{"compound": "BeHg4Se5", "space_group": "I-4", "system": "-1% equibiaxial strain in (001)", "method": "HSE06", "mean atomic volume [Å³/atom]": 26.1}
{"compound": "Pb5S4Se", "space_group": "I4/mmm", "method": "PET-OMAD-S (machine-learned potential)", "bulk modulus [GPa]": 53}
{"compound": "BaAlAu2Ga", "space_group": "I-4m2", "system": "lattice fixed to that of BaMgAu2Ga", "method": "r2SCAN", "nearest-neighbor distance averaged over all atoms [Å]": 2.796, "⟨d_NN⟩ (Al site, 4-fold coordination) [Å]": 2.602}
{"compound": "CoCuAl4", "space_group": "R-3m", "method": "MS0", "formation energy [eV per atom]": -0.26}
{"compound": "Zr4SiGe", "space_group": "Imma", "method": "PBEsol", "softest optical mode frequency at q = 0 (negative if unstable) [cm-1]": 78.79}
{"compound": "K2LiIrCl6", "space_group": "I4/m", "method": "HSE12s", "remark": "doubtful", "effective mass of electrons [m0]": 1.07}
{"compound": "Pb6SSe5", "space_group": "C2/m", "system": "-0.5% equibiaxial strain in (100)", "method": "r2SCAN", "mean atomic volume [Å³/atom]": 28.9}
{"compound": "SnAu2Sb", "space_group": "Pm", "method": "PBEsol", "mean atomic volume [Å³/atom]": 21.7}
{"compound": "Cs2Cd2SnTe4", "space_group": "C2/m", "system": "-2% uniaxial strain along [100]", "method": "PBEsol", "static dielectric constant": 21.5}
{"compound": "CsK2Cl3", "space_group": "P-3m1", "method": "LDA", "orientationally averaged electronic relative permittivity ε_r,∞": 2.451, "long-wavelength index of refraction (isotropic average)": 1.566, "refractive index difference n_e − n_o": 0.007}
{"compound": "Ba2CdB2O6", "space_group": "C2/m", "system": "uniaxially strained by +2% along [010]", "method": "LDA", "E_strained − E_unstrained [meV atom⁻¹]": 2.803, "uniaxial normal stress (compression negative) [GPa]": 3.471}
{"compound": "iodine trifluoride", "space_group": "Cmc21", "system": "pressurized to 4 GPa", "method": "HSE06+D3(BJ)", "softest optical mode frequency at q = 0 (negative if unstable) [cm-1]": 46.50}
{"compound": "Mg3STe2", "space_group": "P-3m1", "system": "+2% equibiaxial strain in (10-10)", "method": "HSE06", "softest optical mode frequency at q = 0 (negative if unstable) [cm-1]": 35.62}
{"compound": "HfVS2Se2", "space_group": "C2/m", "method": "rVV10", "softest optical mode frequency at q = 0 (negative if unstable) [cm-1]": 51.05}
{"compound": "orthorhombic MgSiN2", "space_group": "Pna21", "system": "+2.25% biaxial strain in the (100) plane", "method": "r2SCAN", "calculated E_g [eV]": 4.49, "observed": "unstrained MgSiN2 (wurtzite-type superstructure, orthorhombic, Pna21): band gap 5.6 eV (powder, X-ray absorption and emission spectroscopy)"}
{"compound": "Ga2NAs", "space_group": "P-4m2", "system": "sheared by +4.5% between the [110] and [001] axes", "method": "PBEsol", "calculated E_g [eV]": 0.00}